Simulation summary

When KRb4H5 (space group R-3m) is calculated with DSH, the calculated direct band gap is 5.864 eV.

When Zn2Ge2P3Sb (space group C2) is calculated with HSE06, the calculated direct band gap is 1.443 eV.

When GaAsSiS (space group P3m1) is calculated with PBEsol0, the calculated direct band gap is 2.691 eV.

When ZrKCs2OH5 (space group I4mm) (uniaxial strain ε = +0.5% along [100]) is calculated with DD-RSH-CAM+SOC, the calculated direct band gap is 5.363 eV.

We ran r2SCAN on InYN2 (space group I4_1/amd) and found that its calculated direct band gap is 1.798 eV.

When α-GaAgO2 (under +2.25% shear between [1-100] and [11-20]) is calculated with evGW@r²SCAN, the calculated direct band gap is 3.769 eV. Measurements on unstrained GaAgO2 (β, cristobalite structure, Pna21) find a band gap of 2.18 eV.

We ran TASK on half-Heusler ScAuSn (space group F-43m) (-1% uniaxial strain along [001]) and found that its calculated direct band gap is 1.602 eV.

When TaLaBa2S6 (space group R-3) is calculated with GW (G₀W₀@HSE06), the calculated direct band gap is 2.331 eV.

We ran HSE06 on Pb2HfGeO8 (space group Immm) and found that its calculated direct band gap is 1.849 eV.

We ran MS2 on B20 RuGe (space group P2_13) (uniaxial strain ε = +0.5% along [110]) and found that its calculated direct band gap is 0.309 eV. In the lab, unstrained RuGe (B20 cubic, P213) shows a band gap of 0.15 eV (ceramic, electrical resistivity).

When Cs5H3F2 (space group C2/m) (biaxially strained by +1.2% in the (001) plane) is calculated with PBE0-1/3, the calculated direct band gap is 5.178 eV.

When Bi2LaO4Cl (space group P4/mmm) is calculated with HSEsol, the calculated direct band gap is 2.563 eV. When Bi2LaO4Cl (P21/c) is measured, the band gap is 2.79 eV (powder, optical absorption edge).